{"compound": "orthorhombic K₂PbPBr", "space_group": "No. 65", "method": "SCAN", "V/N [Å3/atom]": 35}
{"compound": "Ge3Si3N8", "space_group": "P-6", "system": "-1% uniaxial strain along [11-20]", "method": "PET-MAD-S 1.6+D3(BJ) (machine-learned potential)", "V/N [Å3/atom]": 11}
{"compound": "hexagonal AgLaF₄", "space_group": "No. 187", "method": "GGA-PBEsol", "V/N [Å3/atom]": 13}
{"compound": "orthorhombic WO₂", "space_group": "No. 63", "experimental value": "WO2 (P21/c): volume 11.09 Å³/atom (diffraction)", "method": "GGA-PBE", "V/N [Å3/atom]": 10}
{"compound": "wurtzite AlN", "space_group": "P63mc", "system": "+2% uniaxial strain along [11-20]", "experimental value": "unstrained AlN (P63mc): volume 10.43 Å³/atom (diffraction)", "method": "r²SCAN", "V/N [Å3/atom]": 10}
{"compound": "monoclinic Sn₂GeSiO₈", "space_group": "No. 10", "method": "r2SCAN+D3(BJ)", "V/N [Å3/atom]": 10}
{"compound": "PdNi7Ge4Si4", "space_group": "Pm", "system": "-0.8% uniaxial strain along [001]", "method": "PET-MAD-S 1.6 (machine-learned potential)", "V/N [Å3/atom]": 13}
{"compound": "rock-salt ScN", "space_group": "Fm-3m", "system": "-3.6% uniaxial strain along [110]", "experimental value": "unstrained ScN (Fm-3m): volume 10.94 Å³/atom (diffraction)", "method": "AM05", "V/N [Å3/atom]": 11}
{"compound": "wurtzite CuI", "experimental value": "volume 28.51 Å³/atom (diffraction)", "method": "PBEsol+U", "V/N [Å3/atom]": 26}
{"compound": "rhombohedral GeBi₂S₄", "space_group": "No. 166", "method": "DFT-LDA", "remark": "doubtful: it relaxed to a cell whose proportions differ from the given one's by over 8%", "V/N [Å3/atom]": 21}
{"compound": "tetragonal ordered Ge₀.₇₅Si₀.₂₅", "space_group": "No. 115", "method": "GGA-PBE", "V/N [Å3/atom]": 23}
{"compound": "trigonal Ge₂Ga₂S₅", "space_group": "No. 164", "method": "DFT-LDA", "V/N [Å3/atom]": 18}
{"compound": "calcite (CaCO₃)", "experimental value": "volume 12.27 Å³/atom (diffraction)", "method": "MACE-MPA-0 (machine-learned potential)", "V/N [Å3/atom]": 13}
{"compound": "orthorhombic Ba₂CuMn₂As₄", "space_group": "No. 72", "method": "GGA-PBE", "V/N [Å3/atom]": 24}
{"compound": "GeSiO4", "space_group": "I-4", "system": "-1% uniaxial strain along [100]", "method": "GGA-PBE", "V/N [Å3/atom]": 16}
{"compound": "rhombohedral Sb", "space_group": "No. 166", "experimental value": "Sb (Pm-3m): volume 31.55 Å³/atom (diffraction)", "method": "PBE+D3(BJ)", "V/N [Å3/atom]": 28}
{"compound": "orthorhombic ordered Cs₀.₅K₀.₅Cl", "space_group": "No. 63", "method": "GGA-PBEsol", "V/N [Å3/atom]": 35}
{"compound": "CsCl-type CoTi", "method": "revPBE", "V/N [Å3/atom]": 14}
{"compound": "FePdSi4", "space_group": "R-3m", "method": "PET-OMAD-S (machine-learned potential)", "V/N [Å3/atom]": 14}
{"compound": "Li2WO4", "space_group": "Fd-3m", "system": "+1.2% biaxial strain in the (001) plane", "experimental value": "unstrained Li2WO4 (C2/c): volume 10.36 Å³/atom (diffraction)", "method": "optB88-vdW", "V/N [Å3/atom]": 11}
{"compound": "IrCo2", "space_group": "P3m1", "system": "-1% uniaxial strain along [1-100]", "method": "MACE-MPA-0 (machine-learned potential)", "V/N [Å3/atom]": 12}
{"compound": "Al7Mo", "space_group": "Pm-3", "method": "PET-MAD-S 1.6 (machine-learned potential)", "V/N [Å3/atom]": 16}
{"compound": "RbK2CrF6", "space_group": "Fm-3m", "method": "PBE+U", "V/N [Å3/atom]": 19}
{"compound": "rhombohedral LuBiAl₂O₆", "space_group": "No. 155", "method": "SevenNet-0 (machine-learned potential)", "V/N [Å3/atom]": 11}